DFT results

* GaAl₂N₃ (space group Imm2): HSE06 theoretical energy band gap 4.54 eV; vs experiment: GaAl2N3 (alloy, P63mc): band gap 4.87 eV (film, optical transmittance and reflectance)
* Al₂BN₂P (space group Imm2): HSE06 theoretical energy band gap 1.76 eV
* AlBN₂ (space group Pc): TASK theoretical energy band gap 4.00 eV
* Ba2LaNbO6 (space group I4/m): MN12-SX theoretical energy band gap 4.79 eV
* In₄Al₂As₃Sb₃ (space group P3m1), lattice fixed to that of In₄Ga₂As₃Sb₃: HSE06 theoretical energy band gap 0.00 eV
* Y₂CuO₂ (space group I4/mmm): PBEsol theoretical energy band gap 0.00 eV
* Cd₂Mg₂S₃Se (space group Pmm2): TM theoretical energy band gap 1.96 eV
* Ag2SnSSe2 (space group Cmc21): optB88-vdW theoretical energy band gap 0.00 eV